First-principles data

With GGA-PBEsol, we obtain for InAl2P2As in I-4m2 a shear sound speed (polycrystalline) of 3.231 km/s and an elastic-constant Debye temperature TD of 377.9 K.
With GGA-PBEsol, we obtain for CsCl-type rhodium aluminide a ν_VRH of 0.289, a polycrystalline longitudinal sound velocity of 6.548 km/s, a shear sound speed (polycrystalline) of 3.568 km/s and an elastic-constant Debye temperature TD of 502.1 K.
With GGA-PBEsol, we obtain for NbIr in Pmma a DOS within ~0.2 eV of EF of 0.964 states/eV per atom and a ⟨vF⟩ of 4.242 10⁵ m/s.
Calculations on cubic zirconium monocarbide (under 1.5 GPa) with GGA-PBEsol yield an elastic stiffness constant C44 of 157.2 GPa, a ν_VRH of 0.211, a polycrystalline longitudinal sound velocity of 8.375 km/s, a shear sound speed (polycrystalline) of 5.071 km/s and an elastic-constant Debye temperature TD of 715.9 K. In experiments on ZrC (Fm-3m) at ambient pressure, the C44 is 159.3 GPa (single crystal, 298 K, carbon-deficient, ZrC0.89 to ZrC0.94), the Poisson's ratio is 0.2, the longitudinal speed of sound is 8.24 km/s (298 K) and the Debye temperature is 649 K (calorimetric, per gram-atom of alloy, low-temperature heat capacity).
With PET-OMAD-S (machine-learned potential), we obtain for barium metal in Im-3m a GH of 5.03 GPa, a VRH Young's modulus of 11.92 GPa, an elastic stiffness constant C11 of 12.25 GPa, an elastic stiffness constant C12 of 3.33 GPa, an elastic stiffness constant C44 of 5.45 GPa and a ν_VRH of 0.185. When it is measured, the shear modulus is 5 GPa, the Young's modulus is 13 GPa (bcc), the C11 is 12.6 GPa (single crystal), the C12 is 8 GPa (single crystal), the C44 is 9.5 GPa (single crystal) and the Poisson's ratio is 0.28 (A2, 298 K).
With GGA-PBEsol, we obtain for CrB-type niobium monoboride (+0.5% axial strain in the [010] direction) a room-temperature resistivity of 9.1 μΩ·cm. As measured, unstrained NbB (CrB type, Cmcm) has a resistivity of 64.5 μΩ cm (298 K).
With GGA-PBEsol, we obtain for ordered HgSe0.5S0.5 in P-4m2 an atomic volume of 27.2 Å³/atom.
With revPBE, we obtain for alpha-alane (AlH3) (under 6 GPa) a theoretical smallest valence-to-conduction band gap at the same k-point of 3.395 eV. In the lab, AlH3 (R-3c) at ambient pressure shows an optical gap of 3.72 eV (powder, UV-vis diffuse reflectance absorption edge).